Calculated properties

Formula	Symmetry	System	Functional	Calculated bandgap energy [eV]	observed
cotunnite HfO2	Pnma	-3% uniaxial strain along [010], other dimensions held	HSE	4.7	unstrained HfO2 (phase not stated): band gap = 5.68 eV (approximate value)
cubic HgAl2	Fm-3m, #225	-	vdW-DF	0.0	-
cubic MnZn12	Im-3, #204	-	AM05	0.0	-
Ti4TaV3Mn2	Amm2	+3% uniaxial strain along [100], other dimensions held	HSE	0.0	-
Zr3W	Immm	-	r²SCAN	0.0	-
In2Te5	C2/m	-	HSE06+D3(BJ)	0.9	-
tetragonal HgSnBi2	I-42d, #122	-	optB86b-vdW	0.0	-
Mg3HgTe4	P-43m	-	r2SCANh	2.0	-
orthorhombic La2Cu2Sn	Cmmm, #65	-	GAM	0.0	-
orthorhombic Ba4SSe3	Cmmm, #65	(100) biaxial strain, ε = -2.4%	B1WC	2.8	-
monoclinic Sb4Se4TeS	P2/m, #10	(001) biaxial strain, ε = -1.5%	HISS	0.5	-
cubic MgBe3Se4	P-43m, #215	-	SOGGA	2.5	-
orthorhombic Hf3ZrN4	Pmmm, #47	-	HSE	0.0	-
InTaO4	Pnc2	-	HSE	5.1	-
monoclinic ScBiSe3	P2_1/m, #11	-	HSE	1.6	-
SrTiO3	P21/m	+1.5% uniaxial strain along [001]	GGA-PBEsol	3.9	unstrained SrTiO3 (perovskite, Pm-3m): band gap = 3.26 eV
tetragonal TiTa2Nb5	I4/mmm, #139	-	HISS+SOC	0.0	-
monoclinic KCuH2	C2/m, #12	+2% uniaxial deformation along [001]	HSE	2.3	-
tetragonal NaLi2F3	I4/mmm, #139	-	HSE	7.6	-
YAg2	I4/mmm	-	GGA-PBEsol	0.0	-
KAg2SbSe4	I-42m	-0.5% biaxial strain in the (100) plane	HSE	1.1	-
zinc-blende beryllium monoxide	-	biaxially strained by +2% in the (110) plane, cell otherwise fixed	MS-B86bl	7.2	unstrained BeO (wurtzite, P63mc): band gap = 10.6 eV
monoclinic Rb2ZrCl2Br4	C2/m, #12	uniaxial ε_[010] = +2%, ε_⊥ = 0	TASK	4.0	-
tetragonal BaCuGe3	I4mm, #107	keeping the BaAuGe3 lattice	MVS	0.0	-
monoclinic K2SrCd2S4	C2/m, #12	-	DSH	3.6	-
tetragonal CsLiCdTe2	I-4m2, #119	-	r²SCAN	2.1	-
Al2GaAs3	R3	-	r²SCAN	1.6	-
orthorhombic InAlAsSb	Pmm2, #25	(100) biaxial strain, ε = -1.2%	r2SCAN0	1.8	-
monoclinic Ca2Mg3Pd2	C2/m, #12	(001) biaxial strain, ε = -1%	HSE	0.0	-
Ti3Mn	Immm	at 6 GPa	HSE	0.0	-
trigonal Se	P3121	-	HSE06+D3	2.1	band gap = 1.74 eV
tetragonal AgLa2Y	I-4m2, #119	-	HSE	0.0	-